Computed values

Formula & Symmetry & Case & Functional & Remark & Result & expt. \\
\hline
AuPF4 & Cmmm, no. 65 & - & PET-MAD-S 1.6+D3(BJ) (machine-learned potential) & - & enthalpy of formation -1.33 eV atom⁻¹ & - \\
MgH4O2Cl2 & C2/m, no. 12 & - & DFT (PBE) & - & shortest center-to-vertex distance in the Cl coordination polyhedron 2.206 angstrom; distance from Cl to its farthest first-shell neighbor 2.206 angstrom & - \\
rutile GeO2 & - & uniaxially strained by +2% along [001] & DFT (PBEsol) & - & average lateral strain -0.704 % & - \\
Ga2SeS & P63mc & -0.75% biaxial strain in the (0001) plane & revPBE+D3 & - & atomic volume 23.3 Å^3/atom & - \\
AlNbO4 (aluminum niobium oxide) & Imm2, no. 44 & +2% equibiaxial strain in (001) & DFT (LDA) & doubtful & m_h* (harmonic average over directions) 3.284 m_e & - \\
Ga3InN4 (gallium indium nitride) & Pm-3m, no. 221 & - & PET-MAD-S 1.6 (machine-learned potential) & - & Hill-averaged shear modulus G_H 133.6 GPa; VRH Young's modulus 336.8 GPa; C11 344.1 GPa; C12 180.2 GPa; C44 185.3 GPa & - \\
TaVSi4 (tantalum vanadium silicide) & P6222, no. 180 & - & DFT (LDA) & - & density ρ 7.210 g/cm3; nearest-neighbor distance averaged over all atoms 2.509 angstrom; length of lattice vector a 4.628 angstrom; c lattice constant 12.82 angstrom & - \\
InGa2AlO6 (indium gallium aluminum oxide) & Cm, no. 8 & -1.6% equibiaxial strain in (001) & DFT (PBE) & - & atomic volume 11.5 Å^3/atom & - \\
AsVS2Se2 & P3m1, no. 156 & - & PBE+D3(BJ) & - & near-Fermi-level density of states (DOS, window half-width ≈ 0.2 eV) 0.401 states/eV per atom; spin polarisation near the Fermi level -24.23 %; maximum atom-resolved spin moment 0.694 μB & - \\
KH2PO3S & Cm, no. 8 & +2% equibiaxial strain in (100) & DFT (PBEsol) & - & atomic volume 14.4 Å^3/atom & unstrained KH2PO3S (Cm): volume = 14.40 Å³/atom (293 K, diffraction) \\
HfSnS2Se2 & - & isolated sheet & PET-OMat-S (machine-learned potential) & - & enthalpy of formation -0.85 eV atom⁻¹ & - \\
β-Mg3As2 & - & (10-10) biaxial strain, ε_∥ = +2%, ε_⊥ = 0 & DFT (PBEsol) & doubtful & ε_∞ (isotropic average) 11.62; directionally averaged long-wavelength refractive index 3.409 & - \\
SiC & P-6m2 & - & DFT (PBEsol) & - & atomic volume 8.9 Å^3/atom & SiC (R3m): volume = 10.33 Å³/atom (diffraction) \\
Lu2GaAlO6 (lutetium gallium aluminum oxide) & Cm, no. 8 & - & DFT (r2SCAN) & doubtful: it includes the strain energy of another functional's geometry & enthalpy of formation -3.22 eV atom⁻¹ & - \\
NiCu2Al & F-43m & at 1.5 GPa & WC & without LO-TO splitting & maximum zone-center phonon frequency (no LO-TO splitting) 333 cm-1 & - \\
Pt3IrGeSi3 & Pm & - & MACE-MPA-0 (machine-learned potential) & - & lowest ω_opt(Γ) (< 0 if imaginary) 38.82 cm-1 & - \\
PbSnO3 (lead tin oxide) & Amm2, no. 38 & +2.25% equibiaxial strain in (010) & DFT (LDA) & - & lowest ω_opt(Γ) (< 0 if imaginary) -81.21 cm-1 & - \\
W2SO9 & Cmmm & - & RPBE & doubtful & near-Fermi-level density of states (DOS, window half-width ≈ 0.4 eV) 0.171 states/eV per atom & - \\
VMo2C3 (vanadium molybdenum carbide) & P-6m2, no. 187 & - & DFT (PBE) & - & density ρ 7.668 g/cm3; nearest-neighbor distance averaged over all atoms 2.163 angstrom; length of lattice vector a 2.896 angstrom; c lattice constant 16.63 angstrom; average V-site bond length (6 nearest neighbors) 2.145 angstrom & - \\
Rb2S (rubidium sulfide) & Fm-3m, no. 225 & at the lattice parameters of K2S & DFT (PBE) & - & static ε_r 5.4 & - \\
Pb3Ti2SnO9 & P4/mmm & - & DFT (PBEsol) & - & length of lattice vector a 3.982 angstrom; c lattice constant 11.88 angstrom; density ρ 8.636 g/cm3; nearest-neighbor distance averaged over all atoms 2.125 angstrom & - \\
RuCo intermetallic & Pm-3m, no. 221 & - & DFT (PBEsol) & - & enthalpy of formation 0.38 eV atom⁻¹ & - \\
SnSiO4 & Cmmm, no. 65 & +2.4% equibiaxial strain in (001) & DFT (LDA) & - & atomic volume 10.2 Å^3/atom & - \\
SnSi3Ge4 & Cm, no. 8 & Cm ordering, 46% unlike pairs & hybrid DFT (HSE06) & - & calculated band gap 0.68 eV & - \\